{"formula": "CoPt2Fe", "sg": "R-3m", "xc": "EAM (force field)", "remark": "without LO-TO splitting", "ω_max(Γ) [cm-1]": 248}
{"formula": "ordered W0.5Mo0.5S2", "case": "2D sheet", "xc": "PBEsol", "remark": "without LO-TO splitting", "ω_max(Γ) [cm-1]": 460}
{"formula": "ZrSnSe4", "sg": "P-3m1", "xc": "LDA", "remark": "without LO-TO splitting", "ω_max(Γ) [cm-1]": 261}
{"formula": "rutile SnO2", "sg": "P42/mnm", "experiment": "highest zone-centre phonon = 777 cm⁻¹ (rutile, single crystal, B2g mode)", "xc": "PBE", "remark": "without LO-TO splitting", "ω_max(Γ) [cm-1]": 706}
{"formula": "Hg3S2Se", "sg": "P3m1", "xc": "LDA", "remark": "without LO-TO splitting", "ω_max(Γ) [cm-1]": 281}
{"formula": "α-cesium lead bromide", "case": "ε_[111] = -1.6%, uniaxial", "xc": "PBEsol", "remark": "without LO-TO splitting", "ω_max(Γ) [cm-1]": 93}
{"formula": "TaCoAl2", "sg": "I-4m2", "xc": "MACE-MPA-0 (machine-learned potential)", "remark": "without LO-TO splitting", "ω_max(Γ) [cm-1]": 360}
{"formula": "cubic BaSnO3", "sg": "Pm-3m", "case": "+0.75% uniaxial strain along [110]", "experiment": "BaSnO3 (cubic perovskite, Pm-3m): highest zone-centre phonon = 723 cm⁻¹ (single crystal, LO3 mode, flux-grown, far-IR spectroscopy)", "xc": "PBEsol", "remark": "without LO-TO splitting", "ω_max(Γ) [cm-1]": 614}
{"formula": "δ-AuSn", "xc": "PET-OMAD-S (machine-learned potential)", "remark": "without LO-TO splitting", "ω_max(Γ) [cm-1]": 159}
{"formula": "CaSnZr2Se6", "sg": "P4/mmm", "xc": "SevenNet-l3i5 (machine-learned potential)", "remark": "without LO-TO splitting", "ω_max(Γ) [cm-1]": 244}
{"formula": "IrNiSi4", "sg": "P4/mmm", "xc": "MACE-MPA-0 (machine-learned potential)", "remark": "without LO-TO splitting", "ω_max(Γ) [cm-1]": 362}
{"formula": "lithium bismuthide (Li3Bi)", "sg": "P6_3/mmc", "case": "ε_[11-20] = +0.8%, uniaxial", "xc": "PET-OMat-S (machine-learned potential)", "remark": "without LO-TO splitting", "ω_max(Γ) [cm-1]": 389}
{"formula": "sinoite (disilicon dinitride oxide)", "case": "ε_[001] = +1%, uniaxial", "xc": "PBEsol", "remark": "without LO-TO splitting", "ω_max(Γ) [cm-1]": 1060}
{"formula": "HfCrN2", "sg": "P4/mmm", "xc": "PBE", "remark": "without LO-TO splitting", "ω_max(Γ) [cm-1]": 540}
{"formula": "cuprite (cuprous oxide)", "case": "(110) in-plane biaxial strain of -1.2%", "experiment": "unstrained Cu2O (Pn-3m): highest zone-centre phonon = 79 meV (Γ4- (Γ15-) mode)", "xc": "PBEsol", "remark": "without LO-TO splitting", "ω_max(Γ) [cm-1]": 663}
{"formula": "CaCl2-type calcium bromide", "xc": "r²SCAN", "remark": "without LO-TO splitting", "ω_max(Γ) [cm-1]": 211}
{"formula": "cubic potassium hexafluorosilicate", "sg": "Fm-3m", "case": "(001) in-plane biaxial strain of +2%", "experiment": "unstrained K2SiF6 (cubic, Fm-3m): highest zone-centre phonon = 722 cm⁻¹ (powder, infrared and INS)", "xc": "PBE", "remark": "without LO-TO splitting", "ω_max(Γ) [cm-1]": 702}
{"formula": "In6N5As", "sg": "Cm", "xc": "PET-MAD-S 1.6 (machine-learned potential)", "remark": "without LO-TO splitting", "ω_max(Γ) [cm-1]": 578}
{"formula": "CdAl2SnO6", "sg": "P-3m1", "xc": "rev-vdW-DF2", "remark": "without LO-TO splitting", "ω_max(Γ) [cm-1]": 845}
{"formula": "hcp scandium", "case": "external pressure of 6 GPa", "experiment": "Sc (P63/mmc) at ambient pressure: highest zone-centre phonon = 230.5 cm⁻¹ (inelastic neutron scattering)", "xc": "r²SCAN", "remark": "without LO-TO splitting", "ω_max(Γ) [cm-1]": 273}
{"formula": "Fe5Co3Mn2", "sg": "P4/mmm", "xc": "PET-OMat-S (machine-learned potential)", "remark": "without LO-TO splitting", "ω_max(Γ) [cm-1]": 281}
{"formula": "strontium disilicide (SrSi2)", "sg": "P6/mmm", "xc": "r²SCAN", "remark": "without LO-TO splitting", "ω_max(Γ) [cm-1]": 412}
{"formula": "zinc oxide (ZnO)", "sg": "F-43m", "experiment": "ZnO (P63mc): highest zone-centre phonon = 552 cm⁻¹ (the silent B1 mode, at 10 K, by inelastic neutron scattering, on a single crystal)", "xc": "PBEsol", "remark": "without LO-TO splitting", "ω_max(Γ) [cm-1]": 385}
{"formula": "InGaPSb", "sg": "R3m", "case": "constrained to the InGaAsSb lattice", "xc": "PBEsol", "remark": "without LO-TO splitting", "ω_max(Γ) [cm-1]": 309}